Simulation summary

Crystal	Symmetry	Theory	Remark	Cell volume per atom [Å³/atom]	measured
CsAuSe3	C2/c, monoclinic	PET-OMat-S+D3(BJ) (machine-learned potential)	-	30.6	volume = 31.67 Å³/atom (diffraction)
Y6In5Ga	Cmmm, orthorhombic	DFT (r2SCAN)	-	25.9	-
Al3Ga2N3As2	C2, monoclinic	MS-PBEl	-	15.0	-
TiTa	P4/nmm	SG4	-	17.2	-
MgHg4Se4Te	I-4m2, tetragonal	DFT (PBEsol)	-	29.5	-
Mg2IrAl3	P63/mmc	MACE-MPA-0 (machine-learned potential)	-	16.8	-
SrPdSb	I41md	SevenNet-l3i5 (machine-learned potential)	-	27.5	-
Rb4AsI	C2/m, monoclinic	DFT (r2SCAN)	-	52.2	-
Ti2NiSi2	P4/mbm, tetragonal	MS-B86bl	-	13.9	-
Nb6Cu7	R-3m, rhombohedral	PET-MAD-S 1.6 (machine-learned potential)	-	14.5	-
Tb2Pd2In	P4/mbm, tetragonal	MACE-MPA-0 (machine-learned potential)	-	22.7	-
Na2Li2NpO5	Cm, monoclinic	CHGNet 0.3.0 (machine-learned potential)	-	12.3	-
HfZrTi2Nb4Ge4	Amm2, orthorhombic	MACE-MPA-0 (machine-learned potential)	-	17.9	-
Ti5TaRu6	Immm	PET-OMat-S (machine-learned potential)	-	14.9	-
LuPt5As	P4/mmm, tetragonal	DFT (r2SCAN)	-	16.8	-
CaLa2BSn	C2/m, monoclinic	PET-OMAD-S (machine-learned potential)	-	27.7	-
Hg4TeSO8	P2, monoclinic	r2SCAN+D3(BJ)	-	17.8	-
CdHgAs4	F222, orthorhombic	DFT (r2SCAN)	-	25.8	-
ZrSn3S8	Cm, monoclinic	r2SCAN+D3(BJ)	-	23.0	-
K3RbAl4As4O2	P1	hybrid DFT (HSE06)	-	23.2	-
Nb4Mn4Ni4Al3Ga	P-43m	DFT (r2SCAN)	-	13.2	-
CsPSSe2	Immm, orthorhombic	DFT (PBEsol)	-	31.8	-
Ba2SnGeO6	P21, monoclinic	DFT (PBEsol)	-	17.4	-
Co2Pt3Ni4	C2/m	PET-OMat-S (machine-learned potential)	-	12.6	-
Fe2PdNi5	Pbam, orthorhombic	DFT (PBEsol)	-	11.2	-
Pd2AuCu4	Cmcm, orthorhombic	SevenNet-0 (machine-learned potential)	doubtful: it relaxed to a cell whose proportions differ from the given one's by over 8%	13.8	-
GaP	P42/mnm	PET-OMat-S (machine-learned potential)	-	22.0	GaP (F-43m): volume = 20.24 Å³/atom (diffraction)
TaNbCo4Ga2	P4/mmm, tetragonal	MACE-MPA-0 (machine-learned potential)	-	13.0	-
Sn2AgAu3In2Bi2	P3m1, trigonal	r2SCAN+D3(BJ)-ATM	-	27.9	-
Ag2CdGeTe4	I-4	DFT (r2SCAN)	-	32.3	-
Y8C3N	R-3m, rhombohedral	DFT (PBEsol)	-	21.7	-
Cr4AuGaC2	P-6m2, hexagonal	DFT (r2SCAN)	-	11.3	-